First-principles data

Formula; Space group; Theory; Volume per atom [A^3/atom]; observed
4H-PbI2; P63mc; PBE+D3(BJ); 42; volume = 41.84 Å³/atom (diffraction)